Simulation summary

Experiment gives CaH2 (Pnma) a volume of 12.25 Å³/atom (150 K, diffraction). Calculations on CaH$_2$ (Fm$\bar{3}$m) with DFT-PBEsol yield a V/N of 13 Å^3/atom.

Calculations on AlScN$_2$ (P3m1) (-3.6% [11$\bar{2}$0] uniaxial strain, lateral dimensions fixed) with DFT-PBEsol (remark: without LO-TO splitting) yield a maximum zone-center phonon frequency (no LO-TO splitting) of 694 cm^-1.

Calculations on NiHfSi$_2$ (Pmma) (pressurized to 3 GPa) with PET-MAD-S 1.6 (machine-learned potential) yield a V/N of 14 Å^3/atom.

With PET-MAD-S 1.6+D3(BJ) (machine-learned potential), we obtain for cubic ZrBaO$_3$ (Pm$\bar{3}$m) (under biaxial strain of +2.4% in the (110) plane, other dimensions fixed) a strain energy of 18.62 meV per atom and an average in-plane normal stress (+ tensile, − compressive) of 7.969 GPa.